Simulation summary

CaCu5-type SrCu₅, +3% biaxial strain in the (0001) plane by r2SCAN → density of states within about 0.2 eV of the Fermi level 0.410 states/eV per atom, energy relative to the unstrained cell 10.75 meV/atom, mean in-plane stress, positive in tension 3.392 GPa
LiBeAs in P4/nmm, -1% uniaxial strain along [100] by LDA → lattice constant c 6.083 Å, density 3.697 g/cm³, mean distance to the nearest neighbour 2.389 Å, shortest distance from As to its first shell of neighbours 2.287 Å, longest distance from As to its first shell of neighbours 2.301 Å, mean transverse strain 0.113 % [lab value: unstrained LiBeAs (P4/nmm): a = 3.749, c = 6.219 Å (X-ray diffraction); unstrained LiBeAs (ZrSiS type, P4/nmm): density = 3.41 g/cm³ (single crystal)]